{"formula": "FeAs2", "sg": "Pnnm, no. 58", "xc": "PET-MAD-S 1.6 (machine-learned potential)", "Voigt–Reuss–Hill shear modulus [GPa]": 118.8, "Hill-averaged Young's modulus [GPa]": 276.5, "VRH Poisson's ratio": 0.163, "vL (polycrystal) [km/s]": 6.234, "shear sound speed (polycrystalline) [km/s]": 3.955, "elastic-constant Debye temperature TD [K]": 525.3, "measured": "Debye temperature 510 K (single crystal, calorimetric, specific heat)"}
{"formula": "Ga3P2As", "sg": "Imm2, no. 44", "xc": "GGA-PBEsol", "Voigt–Reuss–Hill shear modulus [GPa]": 49.82, "Hill-averaged Young's modulus [GPa]": 123.7, "VRH Poisson's ratio": 0.241, "HV (empirical estimate) [GPa]": 7.523, "vL (polycrystal) [km/s]": 5.646}
{"formula": "Zn5S4Se", "sg": "R3m, no. 160", "xc": "MACE-MPA-0 (machine-learned potential)", "Voigt–Reuss–Hill shear modulus [GPa]": 30.15, "Hill-averaged Young's modulus [GPa]": 78.57, "stiffness matrix element C11 [GPa]": 109.8, "stiffness matrix element C12 [GPa]": 51.32, "stiffness matrix element C13 [GPa]": 36.97, "stiffness matrix element C33 [GPa]": 127.8}
{"formula": "TiMoCo4", "sg": "F-43m, no. 216", "xc": "MACE-MPA-0 (machine-learned potential)", "Voigt–Reuss–Hill shear modulus [GPa]": 61.44, "Hill-averaged Young's modulus [GPa]": 165.0, "stiffness matrix element C11 [GPa]": 243.3, "stiffness matrix element C12 [GPa]": 140.4, "stiffness matrix element C44 [GPa]": 69.19}